Calculated properties

Hf$_{3}$BSe$_{3}$ (space group P2$_{1}$/m) by DFT-r2SCAN -> volume per atom 20.1 Å^3/atom
Pb2CuPuO8 (space group C2/m) by DFT-r2SCAN -> volume per atom 13.9 Å^3/atom
Au2Zn2In (space group P4/mbm) by DFT-r2SCAN -> volume per atom 17.9 Å^3/atom
AgGaSn (space group Cm) by DFT-r2SCAN -> volume per atom 20.5 Å^3/atom
CoV$_{3}$O$_{8}$ (space group P1) by r2SCAN+U -> volume per atom 21.7 Å^3/atom
C$_{19}$H$_{13}$ClN$_{2}$ (space group P$\bar{1}$) by r2SCAN+rVV10 -> volume per atom 9.8 Å^3/atom
Sr$_{2}$CaTaO$_{6}$ (space group C2/m) by DFT-r2SCAN -> volume per atom 14.4 Å^3/atom
Sc$_{4}$GaSbO (space group Cmcm) by DFT-r2SCAN -> volume per atom 19.3 Å^3/atom
BaLaCuS$_{3}$ (space group Cmcm) by r2SCAN+rVV10 -> volume per atom 24.8 Å^3/atom
Ag$_{2}$Au$_{3}$In$_{2}$ (space group C2/m) by DFT-r2SCAN -> volume per atom 18.7 Å^3/atom
Ca$_{3}$Ag$_{3}$In (space group C2/m) by DFT-r2SCAN -> volume per atom 26.5 Å^3/atom
SrAgSeBr (space group R$\bar{3}$m) by r2SCAN+rVV10 -> volume per atom 28.6 Å^3/atom
FrCaAsO$_{4}$ (space group P2$_{1}$/m) by DFT-r2SCAN -> volume per atom 19.2 Å^3/atom
V2P2O7 (space group C2/m) by r2SCAN+U -> volume per atom 11.2 Å^3/atom
iron(III) hydrogen diphosphate (space group P2$_{1}$/c) by r2SCAN+U -> volume per atom 11.3 Å^3/atom
LaRhAuSi$_{2}$ (space group I$\bar{4}$m2) by DFT-r2SCAN -> volume per atom 18.5 Å^3/atom
Sc$_{4}$Sn$_{2}$C (space group I4/mmm) by DFT-r2SCAN -> volume per atom 21.2 Å^3/atom
TlBa$_{2}$DyS$_{5}$ (space group Cmc2$_{1}$) by r2SCAN+rVV10 -> volume per atom 26.6 Å^3/atom
CsKGa2I8 (space group R-3) by r2SCAN+rVV10 -> volume per atom 43.8 Å^3/atom
C$_{15}$H$_{18}$N$_{4}$O$_{2}$ (space group P$\bar{1}$) by r2SCAN+rVV10 -> volume per atom 8.7 Å^3/atom
Rh2IrSn4 (space group C2/m) by DFT-r2SCAN -> volume per atom 21.1 Å^3/atom
C8H8AgN3O3 (space group P-1, No. 2) by r2SCAN+rVV10 -> volume per atom 9.6 Å^3/atom [experiment: volume 10.18 Å³/atom (293 K, diffraction)]
Cr$_{2}$PdC (space group R3m) by DFT-r2SCAN -> volume per atom 12.0 Å^3/atom
Gd$_{4}$UN$_{5}$ (space group I4/m) by DFT-r2SCAN -> volume per atom 15.1 Å^3/atom
La$_{2}$SI$_{2}$ (space group R$\bar{3}$m) by r2SCAN+rVV10 -> volume per atom 34.0 Å^3/atom
Sr$_{5}$Mg (space group C2/m) by DFT-r2SCAN -> volume per atom 50.5 Å^3/atom
YPd$_{6}$P$_{4}$ (space group P$\bar{6}$m2) by DFT-r2SCAN -> volume per atom 15.5 Å^3/atom
ScMgRhAu (space group F-43m) by DFT-r2SCAN -> volume per atom 17.0 Å^3/atom
Mn$_{3}$AlTe$_{6}$ (space group Pm) by r2SCAN+rVV10 -> volume per atom 28.2 Å^3/atom
KTlBeI$_{4}$ (space group P2$_{1}$/m) by r2SCAN+rVV10 -> volume per atom 37.0 Å^3/atom
Au$_{2}$SnP$_{2}$ (space group Cmcm) by DFT-r2SCAN -> volume per atom 20.6 Å^3/atom
MnFeNiAl (space group F-43m) by DFT-r2SCAN -> volume per atom 11.8 Å^3/atom